Compound & Space group & Theory & Remark & Calculated bandgap energy [eV] & observed \\
\hline
tetragonal YPO$_4$ & - & an optimally tuned hybrid with spin-orbit coupling & - & 9.5 & optical gap 8.55 eV (powder, 7 K, exciton peak in VUV luminescence excitation spectrum) \\
CaHf2O2N2 & R-3m & hybrid DFT (HSE06) & - & 3.8 & - \\
CaCuOI$_2$ & P-3m1, No. 164 & r2SCAN+rVV10 & - & 0.9 & - \\
Ti7SiO16 & R-3 & r2SCANh & - & 2.5 & - \\
Ag$_2$MgGeS$_4$ & I-4, No. 82 & DFT (r2SCAN) & - & 1.7 & - \\
Sr$_2$Fe$_2$O$_5$ & Pbam, No. 55 & hybrid DFT (HSE06) & - & 3.7 & Sr2Fe2O5 (Ima2): band gap 2.0 eV (film, optical transmission edge) \\
ScAlBr$_4$Cl$_2$ & C2, No. 5 & r2SCAN+rVV10 & - & 3.3 & - \\
MnFeCoNiB$_4$ & Pm, No. 6 & DFT (r2SCAN) & - & 0.0 & - \\
Pr$_2$O$_2$S & P-3m1, No. 164 & hybrid DFT (HSE06) & 4f levels left out & 3.9 & - \\
BaCaSi & F-43m & hybrid DFT (HSE06) & - & 0.7 & - \\
BeAl$_3$As$_3$Te & R3m, No. 160 & DD-r2SCANH with spin-orbit coupling & - & 2.1 & - \\
3R-LaCuO$_2$ & - & DD-r2SCANH with spin-orbit coupling & - & 4.5 & - \\